rev-vdW-DF2 predicts that monoclinic SnGeS₃ (P2₁/c) has a theoretical lowest direct bandgap of 1.544 eV. When it is measured, the band gap is 2.23 eV.
BEEF-vdW predicts that the (100) surface of RaBe2P2 (I4/mmm) (11.3 Å film) has a theoretical lowest direct bandgap of 0.551 eV.
HISS predicts that a (100) film of MgBiS₂Br (roughly 13 angstroms thick, using the ordered phase's crystallographic axes) has a theoretical lowest direct bandgap of 2.324 eV.
HSE06+D3 gives a sheet of SiSe2 (P-4m2) (3 layers) a theoretical lowest direct bandgap of 2.201 eV and a hole effective mass (harmonic mean over directions) of 0.502 m₀.
r2SCAN+rVV10 predicts that tetragonal Li₂AgAsS₄ (100) (I4̄2m) (slab thickness = 13.9 Å) has a theoretical lowest direct bandgap of 1.396 eV.
DFT-LDA predicts that monoclinic Pb₅SnS₆ (010) (C2/m) (slab thickness = 18.7 Å) (remark: doubtful: the gap is so narrow that the bands may be crossed or inverted) has a theoretical lowest direct bandgap of 0.132 eV.
DFT (r2SCAN) predicts that the (010) surface of LaPTe (Pnma) (8.0 Å film) has a theoretical lowest direct bandgap of 0.299 eV.
HISS predicts that the (010) surface of Sc2BiSbO8 (Cmmm) (10.4 Å film) has a theoretical lowest direct bandgap of 2.868 eV.
GW (G₀W₀@PBEsol) predicts that tetragonal Rb₂TeBr₄I₂ (101) (I4/m) (slab thickness = 6.4 Å) has a theoretical lowest direct bandgap of 4.518 eV.
hybrid DFT (HSE06) gives monoclinic AgInSeTe (010) (Cc) (slab thickness = 4.4 Å) a theoretical lowest direct bandgap of 2.526 eV.
hybrid DFT (HSE06) gives orthorhombic ScIn₂N₃ (010) (Immm) (slab thickness = 9.3 Å) a theoretical lowest direct bandgap of 1.584 eV.
hybrid DFT (HSE06) gives orthorhombic TlCdSb (010) (Pnma) (slab thickness = 7.4 Å) a theoretical lowest direct bandgap of 0.854 eV.
DFT (r2SCAN) gives hexagonal Cd₃S₂Te (101̄0) (P6₃mc) (slab thickness = 7.4 Å) a theoretical lowest direct bandgap of 1.298 eV.
hybrid DFT (HSE06) gives monoclinic Ca₂Zr₃O₈ (100) (C2/m) (slab thickness = 15.7 Å) a theoretical lowest direct bandgap of 4.794 eV.
DFT (r2SCAN) gives orthorhombic ordered Mg₀.₂Cd₀.₂Zn₀.₆Te (100) (Imm2) (slab thickness = 8.8 Å) a theoretical lowest direct bandgap of 2.213 eV.
hybrid DFT (HSE06) gives tetragonal Cs₂HgSnTe₄ (I4̄2m) a theoretical lowest direct bandgap of 1.978 eV and a hole effective mass (harmonic mean over directions) of 0.593 m₀.
sX-LDA predicts that hexagonal CaAlAsO (112̄0) (P6₃mc) (slab thickness = 3.9 Å) has a theoretical lowest direct bandgap of 2.681 eV.
hybrid DFT (HSE06) gives orthorhombic MgHgZnS₃ (010) (Imm2) (slab thickness = 8.0 Å) a theoretical lowest direct bandgap of 2.536 eV.
HSE06+D3 predicts that monoclinic TiSn₂S₂Se₄ (C2/m) has a theoretical lowest direct bandgap of 1.099 eV.
rVV10 predicts that a sheet of Bi2STeI2 (Pm) (3 layers) has a theoretical lowest direct bandgap of 0.888 eV.
hybrid DFT (HSE06) gives monoclinic PbCdOCl₂ (010) (P2₁/c) (slab thickness = 18.1 Å) a theoretical lowest direct bandgap of 4.513 eV.
TASK predicts that BeCd2SeTe2 (Imm2) has a theoretical lowest direct bandgap of 2.115 eV.
hybrid DFT (HSE06) predicts that the (10-10) surface of SrZnO2 (P3121) (6.5 Å film) has a theoretical lowest direct bandgap of 3.404 eV. Experimentally, SrZnO2 (Pnma) has a band gap of 3.95 eV (nanostructure, optical absorption edge).
hybrid DFT (HSE06) gives a (100)-oriented surface of orthorhombic silver indium diselenide (AgInSe₂) (Pna2₁) (slab thickness = 7.3 Å) a theoretical lowest direct bandgap of 1.965 eV. In experiments on bulk AgInSe2 (I-42d), the band gap is 1.24 eV (single crystal, 80 K, optical absorption edge).